DFT results

PBEsol run on Gd3In3Si in Imm2 finished: E_form = -0.51 eV atom⁻¹
vdW-DF3-opt1 run on SnZrHfTe₆ in P3m1 finished: DOS near E_F (about ±0.2 eV) = 0.308 states/eV per atom
vdW-DF3-opt1 run on langasite-type SnGa₅La₃O₁₄, -3% equibiaxial strain in (0001) finished: computed VBM–CBM gap = 3.53 eV; vs observed: unstrained SnGa5La3O14 (langasite family, P321): band gap = 4.6 eV
WC run on RuNb₃ in Cmcm, under biaxial strain of +3% in the (001) plane, other dimensions fixed finished: DOS near E_F (about ±0.2 eV) = 0.639 states/eV per atom
MACE-MPA-0 (machine-learned potential) run on GaAlSc₅N₇ in R3m, -1.5% equibiaxial strain in (0001) finished: mean atomic volume = 10.6 Å³ per atom
r2SCAN run on ZnPt₂Ge₂ in P3̄m1, at 6 GPa finished: relative volume change = -3.849 %
HSE06 run on InGaP2 in P3m1, +0.75% biaxial strain in the (0001) plane finished: computed VBM–CBM gap = 1.39 eV; vs observed: unstrained InGaP2 (phase not stated): band gap = 1.8 eV
WC run on Co₃FeSc₂ in R3̄m finished: DOS near E_F (about ±0.2 eV) = 1.158 states/eV per atom, spin polarization P close to the Fermi level = -15.24 %, max. atomic spin moment m_s = 1.809 μB
PET-MAD-S 1.6 (machine-learned potential) run on Y3PbC in Pm-3m, +1.6% biaxial strain in the (110) plane finished: mean atomic volume = 24.3 Å³ per atom
HSE06 run on RhTa₅ in Cmmm finished: lowest optical phonon frequency at Γ (imaginary shown as negative) = 102.5 1/cm
PET-OMat-S (machine-learned potential) run on Ni₄In₃Co in P4/mmm finished: C44 = 64.85 GPa, Poisson's ratio (Voigt–Reuss–Hill average) = 0.371
MACE-MPA-0 (machine-learned potential) run on CaAu5Ga2 in Immm (remark: without LO-TO splitting) finished: highest phonon wavenumber at q = 0 (without LO–TO splitting) = 195 1/cm
PBEsol run on L21 Ni₂MgSb finished: incompressibility = 128 GPa
r2SCAN run on Cd5S2Se3 in I4/mmm, -1.2% uniaxial strain along [001] finished: avg. transverse strain ε_T = 0.340 %
PBEsol run on W₃Cu in Immm finished: DOS near E_F (about ±0.2 eV) = 0.689 states/eV per atom, average electron speed at the Fermi level = 4.022 10⁵ m/s
rMS-RPBEl run on Au₄Mo in C2/m finished: computed VBM–CBM gap = 0.00 eV
HSE06 run on TlSrO₆Cl in P312 (remark: doubtful: two programs disagree under PBEsol) finished: computed direct band gap = 2.742 eV
optB86b-vdW run on α-CF4 in C2/c, at 0.5 GPa (remark: doubtful) finished: hole eff. mass (directional harmonic avg.) = 8.357 m_0
PBEsol run on BaSb in P6̄2m finished: C44 = 20.59 GPa, Poisson's ratio (Voigt–Reuss–Hill average) = 0.300, longitudinal sound speed in the polycrystalline material = 3.125 km s⁻¹, transverse sound velocity v_t of the polycrystalline aggregate = 1.670 km s⁻¹, Debye temperature (elastic) = 160.2 K
HSE06 run on GaZnY in Imm2 finished: computed VBM–CBM gap = 0.00 eV
r2SCAN run on SnTi₃ in Pm3̄m, -2.4% equibiaxial strain in (110) finished: mean atomic volume = 17.4 Å³ per atom
r2SCAN run on TiV2NiSi2 in R-3m finished: mean atomic volume = 15.5 Å³ per atom
PET-OMat-S (machine-learned potential) run on SnZn₂Pt₃ in P3̄m1 finished: E_form = -0.42 eV atom⁻¹
r2SCAN+SOC run on MoVSiGe₃ in Cm finished: mean atomic volume = 14.3 Å³ per atom
PET-OMat-S (machine-learned potential) run on pyrochlore In₂Ge₂O₇, uniaxial [110] strain of +2.4% finished: total energy per atom referenced to zero strain = 3.286 meV/atom, longitudinal stress in uniaxial tension (+) or compression (−) = 3.905 GPa
r2SCAN+D3(BJ)-ATM run on C₄O₂Se₄ in P2₁/c, at 1.5 GPa finished: mean atomic volume = 17.4 Å³ per atom
HSE06 run on Au₂Fe₃Ho in P6/mmm, lattice fixed to that of HoFe₃Cu₂ finished: computed VBM–CBM gap = 0.00 eV
MACE-MPA-0 (machine-learned potential) run on Ta2SnO6 in C2/c finished: mean atomic volume = 13.4 Å³ per atom; vs observed: Ta2SnO6 (Cc): volume = 12.85 Å³/atom (diffraction)
HSE06 run on GaZnCuSe₃ in P1, Cm atomic arrangement with 71% mixed pairs finished: computed VBM–CBM gap = 1.21 eV
DD-PBE0 run on AlInCl₆ in C2, uniaxial [100] strain of +1% finished: energy at which optical absorption first reaches 10 per micrometre = 6.878 eV, spectral reflectance at 589 nm = 7.253 %, index of refraction at 589 nm = 1.737, extinction coefficient κ (λ = 589 nm) = 0.000, index of refraction at 193 nm = 2.038, extinction coefficient κ (λ = 193 nm) = 0.000
B3PW91 run on NiMgC₂O₆ in R3̄ finished: magnetic moment = 0.20 Bohr magnetons per atom
r2SCAN run on NiCoZr in Cmcm finished: E_form = -0.26 eV atom⁻¹